r2SCAN run on TaMn3Pd12 (P4/mmm) (remark: the magnetic order is undecided) finished: site magnetic moment (max.) = 4.21 μB, magnetisation μ_0M = 0.69 T, magnitude of the spin polarisation of the Fermi-level density of states = 40 %, FM stabilisation energy against the most favourable competing order = 3 meV per magnetic atom
r2SCAN run on La3CoZn (P21/m) (remark: the magnetic order is undecided) finished: site magnetic moment (max.) = 0.19 μB, magnetisation μ_0M = 0.06 T, magnitude of the spin polarisation of the Fermi-level density of states = 2 %, FM stabilisation energy against the most favourable competing order = 1 meV per magnetic atom
r2SCAN run on TmFe2Si2 (I4/mmm) (remark: 4f moments left out) finished: site magnetic moment (max.) = 2.56 μB, magnetisation μ_0M = 0.76 T, magnitude of the spin polarisation of the Fermi-level density of states = 7 %, FM stabilisation energy against the most favourable competing order = 40 meV per magnetic atom
r²SCAN+U run on Sr6LaMn(BO3)6 (P-1) (remark: the magnetic order is undecided) finished: site magnetic moment (max.) = 3.40 μB, magnetisation μ_0M = 0.11 T, FM stabilisation energy against the most favourable competing order = 0.0 meV per magnetic atom
r2SCAN run on SrCaZn (Pnma) (remark: the magnetic order is undecided) finished: site magnetic moment (max.) = 0.04 μB, magnetisation μ_0M = 0.02 T, magnitude of the spin polarisation of the Fermi-level density of states = 11 %
r²SCANh run on trirutile Cr2WO6 finished: site magnetic moment (max.) = 2.40 μB, magnetisation μ_0M = 0.00 T, FM stabilisation energy against the most favourable competing order = -15 meV per magnetic atom; vs experimental value: ordered moment 2.14 μB (for Cr, 4.2 K)
r2SCAN run on Lu2Ru2O7 (Fd-3m) (remark: the magnetic order is undecided) finished: site magnetic moment (max.) = 1.18 μB, magnetisation μ_0M = 0.00 T
r2SCAN run on Mg3MnTe4 (I-42m) finished: site magnetic moment (max.) = 4.43 μB, magnetisation μ_0M = 0.00 T, FM stabilisation energy against the most favourable competing order = -2 meV per magnetic atom
r2SCAN run on Zr3Co8Cu (R3m) finished: site magnetic moment (max.) = 1.71 μB, magnetisation μ_0M = 0.70 T, magnitude of the spin polarisation of the Fermi-level density of states = 49 %, FM stabilisation energy against the most favourable competing order = 13 meV per magnetic atom
r2SCAN run on NdMn2Si2 (I4/mmm) (remark: 4f moments left out) finished: site magnetic moment (max.) = 3.42 μB, magnetisation μ_0M = 0.00 T, magnitude of the spin polarisation of the Fermi-level density of states = 0.00 %, FM stabilisation energy against the most favourable competing order = -82 meV per magnetic atom; vs experimental value: ordered moment 2.83 μB (for Nd, 1.6 K, neutron diffraction), saturation moment per atom 1.03 μB (ThCr2Si2 type, powder, 4.2 K, at 20 kOe, Faraday method)
r2SCAN run on Sc3ZrCu2 (P4/mmm) (remark: the magnetic order is undecided) finished: site magnetic moment (max.) = 0.26 μB, magnetisation μ_0M = 0.00 T, magnitude of the spin polarisation of the Fermi-level density of states = 0.00 %, FM stabilisation energy against the most favourable competing order = -2 meV per magnetic atom
r2SCAN run on Mn3Ga2Al2 (I4/mmm) finished: site magnetic moment (max.) = 3.23 μB, magnetisation μ_0M = 0.40 T, magnitude of the spin polarisation of the Fermi-level density of states = 13 %, FM stabilisation energy against the most favourable competing order = -35 meV per magnetic atom
r2SCAN run on ScCrTeO6 (P-31c) finished: site magnetic moment (max.) = 2.38 μB, magnetisation μ_0M = 0.00 T, FM stabilisation energy against the most favourable competing order = -9 meV per magnetic atom
r²SCAN+U run on AlCrW2O8 (P2/c) finished: site magnetic moment (max.) = 2.44 μB, magnetisation μ_0M = 0.00 T, FM stabilisation energy against the most favourable competing order = -21 meV per magnetic atom
r2SCAN run on O3-NaTiO2 (R-3m) (remark: the magnetic order is undecided) finished: site magnetic moment (max.) = 0.67 μB, magnetisation μ_0M = 0.00 T, magnitude of the spin polarisation of the Fermi-level density of states = 0.00 %, FM stabilisation energy against the most favourable competing order = -2 meV per magnetic atom
HSE06 run on MnVO4 (Imma) finished: site magnetic moment (max.) = 3.28 μB, magnetisation μ_0M = 0.00 T, FM stabilisation energy against the most favourable competing order = -42 meV per magnetic atom
r²SCAN+U run on Mn(IO3)2 (P21) finished: site magnetic moment (max.) = 4.23 μB, magnetisation μ_0M = 0.00 T, FM stabilisation energy against the most favourable competing order = -4 meV per magnetic atom; vs experimental value: ordered moment 4.26 μB (for Mn, 1.6 K, neutron powder diffraction)
r2SCAN run on CrMn4Co10Ga5 (R-3m) (remark: the magnetic order is undecided) finished: site magnetic moment (max.) = 3.09 μB, magnetisation μ_0M = 0.00 T, magnitude of the spin polarisation of the Fermi-level density of states = 0.00 %, FM stabilisation energy against the most favourable competing order = -2 meV per magnetic atom
r2SCAN run on Mn8H5 (P-4m2) finished: site magnetic moment (max.) = 3.14 μB, magnetisation μ_0M = 0.01 T, magnitude of the spin polarisation of the Fermi-level density of states = 8 %
r2SCAN run on Heusler Ru2MnGa finished: site magnetic moment (max.) = 3.02 μB, magnetisation μ_0M = 0.00 T, magnitude of the spin polarisation of the Fermi-level density of states = 0.00 %, FM stabilisation energy against the most favourable competing order = -47 meV per magnetic atom
r²SCAN+U run on MnV4O12 (C2) finished: site magnetic moment (max.) = 2.51 μB, magnetisation μ_0M = 0.00 T, FM stabilisation energy against the most favourable competing order = -1 meV per magnetic atom
HSEsol run on MgCoF6 (R-3) finished: site magnetic moment (max.) = 3.52 μB, magnetisation μ_0M = 0.00 T, FM stabilisation energy against the most favourable competing order = -2 meV per magnetic atom
r2SCAN run on La2ZnFeO6 (R-3) (remark: the magnetic order is undecided) finished: site magnetic moment (max.) = 1.70 μB, magnetisation μ_0M = 0.00 T, FM stabilisation energy against the most favourable competing order = -6 meV per magnetic atom
r2SCAN run on Fe6CoSi (R-3m) finished: site magnetic moment (max.) = 2.88 μB, magnetisation μ_0M = 2.19 T, magnitude of the spin polarisation of the Fermi-level density of states = 40 %, FM stabilisation energy against the most favourable competing order = 44 meV per magnetic atom
r2SCAN run on Gd2CuO4 (I4/mmm) finished: site magnetic moment (max.) = 6.85 μB, magnetisation μ_0M = 0.00 T, FM stabilisation energy against the most favourable competing order = -27 meV per magnetic atom
r2SCAN run on Ag2Mg2F7 (Fd-3m) finished: site magnetic moment (max.) = 0.34 μB, magnetisation μ_0M = 0.09 T, magnitude of the spin polarisation of the Fermi-level density of states = 100 %, FM stabilisation energy against the most favourable competing order = 7 meV per magnetic atom
r2SCAN run on Tl3MnO4 (P63) (remark: the magnetic order is undecided) finished: site magnetic moment (max.) = 1.45 μB, magnetisation μ_0M = 0.14 T, FM stabilisation energy against the most favourable competing order = 0.0 meV per magnetic atom
r²SCAN+U run on brannerite-type CuV2O6 (C2/m) finished: site magnetic moment (max.) = 0.72 μB, magnetisation μ_0M = 0.00 T, FM stabilisation energy against the most favourable competing order = -3 meV per magnetic atom; vs experimental value: CuV2O6 (triclinic, P-1): ordered moment 0.7 μB (for Cu, 0 K, powder neutron diffraction with NMR extrapolation)
r2SCAN run on Ta2Fe3Ge (P63/mmc) finished: site magnetic moment (max.) = 2.28 μB, magnetisation μ_0M = 0.00 T, magnitude of the spin polarisation of the Fermi-level density of states = 0.00 %, FM stabilisation energy against the most favourable competing order = -17 meV per magnetic atom
r²SCAN+U run on CrVO4-type VPO4 (Cmcm) finished: site magnetic moment (max.) = 1.52 μB, magnetisation μ_0M = 0.00 T, FM stabilisation energy against the most favourable competing order = -22 meV per magnetic atom; vs experimental value: ordered moment 0.8 μB (for V, 2 K, neutron powder diffraction)
r²SCAN+U run on ScV2O4 (I41/amd) finished: site magnetic moment (max.) = 1.84 μB, FM stabilisation energy against the most favourable competing order = -90 meV per magnetic atom
r2SCAN run on CrCo6Ga5 (P-3m1) finished: site magnetic moment (max.) = 2.07 μB, magnetisation μ_0M = 0.00 T, magnitude of the spin polarisation of the Fermi-level density of states = 0.00 %, FM stabilisation energy against the most favourable competing order = -5 meV per magnetic atom